First-principles data

DFT-PBE predicts that HfSiO4 (Pmma) has a cell volume per atom of 23.0 A^3/atom. In the lab, HfSiO4 (I41/amd) shows a volume of 10.73 Å³/atom (diffraction).
DFT-r2SCAN predicts that ZnCdIn2Al2O8 (Imm2) has a cell volume per atom of 11.7 A^3/atom.
DFT (LDA) predicts that Tl3NS3 (R3m) has a cell volume per atom of 22.0 A^3/atom.
PET-MAD-S 1.6 (machine-learned potential) gives AgAuF4 (I4/mcm) a cell volume per atom of 14.8 A^3/atom. In experiments on it, the volume is 15.12 Å³/atom (diffraction).
SevenNet-0 (machine-learned potential) gives LiNbO3 (P4mm) a cell volume per atom of 13.1 A^3/atom. Experimentally, LiNbO3 (R3c) has a volume of 10.63 Å³/atom (293 K, diffraction).
DFT-PBE gives C (Fd-3m) a cell volume per atom of 5.7 A^3/atom. Experimentally, it has a volume of 5.67 Å³/atom (303 K, diffraction).
GFN1-xTB (tight binding) gives SnSi3Ge4 (Amm2) a cell volume per atom of 24.1 A^3/atom.
MACE-MPA-0 (machine-learned potential) predicts that HfZrTi4N6 (C2/m) has a cell volume per atom of 10.5 A^3/atom.